According to DFT-r2SCAN, the H interstitial (H_i) in SnAlLiSiN4 (#7) has a ΔV on adding one H atom of 9.5 Å^3 and a M_tot(host cell + one H atom) − M_tot(host cell) of 0.93 μB.

According to DFT-r2SCAN, a Gd2C(01-13) slab (#164) has a workfunction of 2.83 eV.

At the a hybrid's calculation of manganese's light (HSE06 ΔSCF on r2SCAN+U's structure, scaled to measurement) level, Mg12Cu4Y3LuS20 (#25) (ion: Mn2+) shows a Mn²⁺ emission energy of 1.72 eV.

According to DFT-r2SCAN, pseudobrookite-type TiSc2O5 (treated as non-magnetic) has a V/N of 12.5 Å3/atom.

According to DFT-r2SCAN, an Al2YGe2(0001) slab (#164) has a workfunction of 4.13 eV.

At the RPA, on RPBE's structures level, a Pd2CaSi2(112) slab (#139) (sites: 2) shows an E_ads(H) from the RPA of -0.44 eV, a RPA adsorption energy of CO of -0.34 eV and a RPA adsorption energy of H relative to that of CO of -0.09 eV.

According to r2SCAN+rVV10, IrCuTe2 (#58) has a mass density of 10.54 g/cm^3, a decomposition energy (negative if stable) of 215 meV atom⁻¹, a cohesive energy per atom of 4.22 eV per atom and a density of states at the Fermi energy of 0.35 per eV per atom.

At the DFT-r2SCAN level, Al34GdBN36 (#156) (remark: the magnetic order is undecided) shows a site magnetic moment (max.) of 6.77 μB, a μ0M of 0.11 T and an E(lowest non-FM order) − E(FM) of 0.0 meV per magnetic atom.

At the DFT-HSE06 level, TiPb3O8 (#13) shows a calculated band-gap energy of 1.57 eV.

According to a hydrogen-like model (on r2SCAN's band mass), Si on Al's site in InAl4N5 (Pna21) (remark: a hydrogen-like estimate) has a silicon donor binding energy below the conduction band edge with the HSE06 hybrid functional of 0.05 eV and a HSE06 trap depth of the deepest defect level, relative to the nearest band edge of 0.05 eV.

According to DFT-r2SCAN, Sc2La2Sr2O7S (#65) has an EST(h⁺) of 0.59 eV and an ε_STH − ε_VBM of 1.68 eV.

At the r2SCAN+rVV10 level, InZn12Cs7Se16 (#8) shows a total magnetic moment per atom of 0.00 Bohr magnetons per atom.

According to DFT-HSE06, HgMg2S3 (#36) has a calculated smallest direct band-gap energy Eg,dir of 3.02 eV.

According to the study of a magnetic slab (r2SCAN), NiCo3Mn2Ta2Sb4 (#5) has a surface moment enhancement Δm of the element with the largest magnetic moment of 0.02 μB.

According to DFT-HSE06, In3AsS3 (#166) has a calculated band-gap energy of 0.71 eV.

According to DFT-r2SCAN, Ag2CdSiS4 (Pmn21) has a total magnetic moment per atom of 0.00 Bohr magnetons per atom.

According to r2SCAN+rVV10, averaged at 300 K, HoAsO4 (I41/a) has a ⟨mh*⟩ of 3.33 mₑ.

At the DFT-r2SCAN level, an AlB2-type MnB2(11-23) slab shows a workfunction of 4.70 eV. When MnB2 (P6/mmm) is measured, the work function is 4.14 eV (thermionic constant term, thermionic emission).

At the DFT-r2SCAN level, Ga5Os2Si (#7) shows a total magnetic moment per atom of 0.00 Bohr magnetons per atom.

At the DFT-r2SCAN level, AgTa2Se4 (Pmm2) shows a calculated band-gap energy of 0.19 eV.

According to DFT-r2SCAN, Hf18Si19 (#51) has a V/N of 17.0 Å3/atom.

According to DFT-r2SCAN, Hg2AgZr5 (#132) has a V/N of 21.1 Å3/atom.

According to r2SCAN+rVV10, a CoSr2Sb2(001) slab (#122) (remark: may be polar) has a γ_surf of 0.75 J m⁻².

According to DFT-r2SCAN, Ti3WO6(PO4)2 (P1) has a V/N of 11.1 Å3/atom.

At the r2SCAN+U level, Sr8Mn7TaSe8O48 (C2) shows a shear modulus of 55 GPa and an elastic modulus of 142 GPa.

According to the study of doping limits (r2SCAN, against HSE06's band edges), CuLi4NaSb2 (#9) has a p-type dopability limit above the valence band edge of -0.93 eV and an n-type doping limit below the CBM of 0.84 eV.

At the DFT-r2SCAN level, Co2N (Pbcn) shows an E_f of 0.20 eV per atom.

According to DFT-r2SCAN, Na2O2 (#142) has a V/N of 13.0 Å3/atom. In the lab, Na2O2 (P-62m) shows a volume of 12.40 Å³/atom (diffraction).

According to r2SCAN+U+rVV10, NiAs2O4 (#135) has a site magnetic moment (max.) of 1.69 μB, a μ0M of 0.00 T and an E(lowest non-FM order) − E(FM) of -8 meV per magnetic atom.

According to DFT-r2SCAN, Mn2FeCoAl4 (C2/m) has a site magnetic moment (max.) of 3.11 μB, a μ0M of 0.00 T and an absolute value of the spin polarization at EF of 0.00 %.

According to r2SCAN+rVV10, SnRu2Sc2Y2Ba (#63) has a surface energy of the most stable facet and termination of 0.39 J m⁻² and a work function of the most stable termination of the lowest-energy surface of 2.09 eV.

At the a learned potential, on slabs that it relaxed and DFT didn't level, BeCo2Si (#225) shows a Wulff-averaged surface energy from slabs optimized by a machine learning interatomic potential without DFT relaxation of 2.78 J m⁻², a fractional contribution of the dominant facet family to the Wulff surface area, using MLFF-relaxed rather than DFT-relaxed slabs of 82 %, a flatness of the Wulff polyhedron based on surface slabs relaxed only with a machine-learned force field of 1, an equilibrium crystal shape (ECS) elongation from MLFF-relaxed slabs without DFT relaxation of 1 and a sphericity of the equilibrium crystal shape from slabs relaxed with a machine-learning potential rather than DFT of 0.94.